Computed values

According to PBEsol, NbP [Fm-3m] has an E_f of -0.7 eV per atom.

At the PBEsol level, HgMoTa2 [Fm-3m] (at 12 GPa) shows a unit-cell parameter a of 6.431 Å, a density of 16.45 g/cc, an avg. NN distance r_NN of 2.785 Å, a shortest bond length from Ta to its first coordination sphere of 2.785 Å, a longest Ta bond length in the first coordination shell of 2.785 Å and a relative volume change of -4.948 %.

According to PBE, cubic perovskite europium(II) titanate has an average volume per atom of 12 Å³/atom. When EuTiO3 (Pm-3m) is measured, the volume is 11.91 Å³/atom (diffraction).

According to r2SCAN+D3(BJ), GeP2Pb [P3m1] (remark: doubtful) has a hole effective mass m_h* harmonically averaged over directions of 0.425 m₀.